When KLiTa2O6 (R32) is calculated with r2SCAN, the computed smallest direct gap is 3.047 eV. When SnSiO4 (P-421m, no. 113) is calculated with r2SCANh, the computed smallest direct gap is 3.382 eV. We ran PBEsol on BaPbTi2O6 (Amm2) (on the lattice of BaPbZr2O6) and found that its computed smallest direct gap is 2.817 eV. When Al3B5N8 (Pmm2, no. 25) (at 8 GPa) is calculated with HSE06@PBE, the computed smallest direct gap is 3.933 eV. When TiSiN2O (Cc) (+2.4% biaxial strain in the (001) plane, other dimensions held) is calculated with HSE06+D3(BJ), the computed smallest direct gap is 3.583 eV. We ran HSE06@PBE on Ge2SSe (Pmn21, no. 31) and found that its computed smallest direct gap is 1.690 eV. When Ge2SSe (alloy, Pnma) is measured, the smallest direct gap is 1.38 eV (polarised absorption and photoreflectance). When GeSi7 (P-43m, no. 215) ([111] axis strained uniaxially by -1%) is calculated with PBE, the computed smallest direct gap is 0.330 eV. When rhombohedral Bi2Se3 (R-3m, no. 166) is calculated with PBE0, the computed smallest direct gap is 1.107 eV. Measurements on Bi2Se3 (R-3m) find a band gap of 0.16 eV (layered, ambient-pressure phase, optical). We ran PBEsol on Li4NH (I41/a, no. 88) and found that its computed smallest direct gap is 2.318 eV. We ran HSE06 on GeSi5C6 (P3m1, no. 156) and found that its computed smallest direct gap is 4.117 eV. When TiGeO4 (Cmmm, no. 65) is calculated with GW (G0W0 from PBE), the computed smallest direct gap is 2.736 eV. We ran BLYP on Hf3ZrO8 (P-4m2) (-0.8% biaxial strain in the (100) plane) and found that its computed smallest direct gap is 4.366 eV.